Compound  Symmetry  System  Theory  Remark  Result  experimental value
Pb2 Se3 Sn1  P-3m1  Au_Sn, sublattice concentration 1/4  LDA  doubtful: it includes the strain energy of another functional's geometry  substitution energy 1.9 eV  -
(1 0 0)-oriented In3 Sc1 Te4 surface  I-42m  film thickness 12.4 Å  LDA  -  electron affinity 4.8 eV  -
(0 0 1)-oriented α-molybdenum disilicide surface  I4/mmm  film thickness 7.8 Å  PET-MAD-S 1.6 (machine-learned potential)  -  surface energy 2.1 J/m²  -
ilmenite-type LiNbO3  R-3  -  SevenNet-0+D3(BJ) (machine-learned potential)  -  volume 11 Å³ per atom  volume = 11.26 Å³/atom (diffraction)
(1 0 0)-oriented ramsdellite manganese dioxide surface  Pnma  film thickness 13.6 Å  PBE+U  not the ground state  largest spin moment on one atom 3.227 μB  -
2H-tantalum disulfide  -  nanosheet, N = 2 layers  PBE  -  work function 6.0 eV  TaS2 (P63/mmc): work function = 5.6 eV
TiNiCuZn  P4mm  Fe substituting for Ni, 12.5% Fe  PBE  -  density of states within about 0.4 eV of the Fermi level 0.762 states/eV per atom  -
Fe1 Mn1 V2  P4/mmm  Cr_Fe, 25% Cr substitution  PBE  -  density of states within about 0.4 eV of the Fermi level 0.756 states/eV per atom; spin polarisation near the Fermi level 14.72 %; net spin moment of the cell 0.675 μB; largest spin moment on one atom 0.425 μB  -
Ga2 In1 N5 Sc2  R3m  Cd_Ga (site 2 of 2), sublattice concentration 1/8  r²SCAN  -  substitution energy 2.9 eV  -
(0 1 0)-oriented N5 Ti2 V1 Zr2 surface  Imm2  film thickness 4.4 Å  PBEsol  -  work function 2.7 eV  -
ZrTiO4  Pmc21  -  PBEsol  -  static dielectric constant 17  ZrTiO4 (phase not stated): static permittivity = 39.9 (ceramic, furnace-cooled (low) form)
(0 0 1)-oriented Al4 Ni3 surface  C2/m  film thickness 4.5 Å  PBEsol  -  work function 4.5 eV  -
Ba2 Cl1 P1  R-3m  -  MACE-MPA-0 (machine-learned potential)  -  formation energy -1.7 eV per atom  -
Hf3ZrSe8  P2/m  S substituting for Se (site 2 of 4), 1 in 16  MACE-MPA-0 (machine-learned potential)  doubtful: it includes the strain energy of another functional's geometry  substitution energy -0.4 eV  -
(1 1 0)-oriented tetragonal barium peroxide surface  I4/mmm  film thickness 8.0 Å  PBEsol  -  ionization potential 3.2 eV  -
gamma-molybdenum monocarbide  -  neutral N_i, 36-atom simulation cell  r2SCAN+rVV10+SOC  -  density of states within about 0.4 eV of the Fermi level 0.207 states/eV per atom  -
YCN  C2/m  (010) surface, 3.7 Å film  HSE06  -  calculated band gap 0.7 eV  -
(1 0 0)-oriented In1 N4 Sc2 Y1 surface  I4/mmm  film thickness 11.6 Å  r²SCAN  -  surface energy 1.1 J/m²  -
B82-Zr2Al  P63/mmc  -  PBEsol  -  density of states within about 0.2 eV of the Fermi level 0.917 states/eV per atom  -
LiAg3Cl4  Pm-3m  -  PBEsol  -  volume 20 Å³ per atom  -
Bi7 Pt4 Sb1  R3  -  PBE  -  volume 26 Å³ per atom  -
Mo1 Si8 Ta2 Ti4 W1  Amm2  -  PBEsol  -  formation energy -0.4 eV per atom  -
ordered Hf0.5Zr0.5S2  C2/m  nanosheet, 1-layer slab  r2SCAN+rVV10  -  electron affinity 5.2 eV  -
MgZnO2  P4/mmm  (110) surface, 10.5 Å film  rigid-ion Morse (force field)  -  surface energy 1.1 J/m²  -
Se1 Te11  P1  neutral O_i, 36-atom simulation cell  PBE+D3(BJ)  -  calculated widest gap near the Fermi level 0.286 eV; calculated gap between filled and empty levels 0.286 eV  -
(11-20)-oriented zinc tin antimonide surface  R3m  film thickness 4.4 Å  PBEsol  -  electron affinity 4.3 eV  -
α-germanium selenide  Pnma  nanosheet, N = 3 layers  rVV10  -  mean electron effective mass 0.17 electron masses  -
Cd1 Li3  Fm-3m  -  PET-OMat-S (machine-learned potential)  -  formation energy -0.2 eV per atom  -
delafossite PdCoO2  -  -  LDA  doubtful  density of states within about 0.4 eV of the Fermi level 0.306 states/eV per atom  -
O4 Ru1 W1  P-421m  -  PBEsol  -  volume 11 Å³ per atom  -
Cd1 F8 Sr3  Pm-3m  -  PBEsol  -  formation energy -3.5 eV per atom  -
LuN  -  (001) film, about 10 Å thick, with La for the outermost Lu  PBE  -  mean distance to the nearest neighbour 2.330 Å; height between the outermost atoms 7.623 Å; distance from a replaced site to the nearest atom of the rest of the film 2.403 Å  -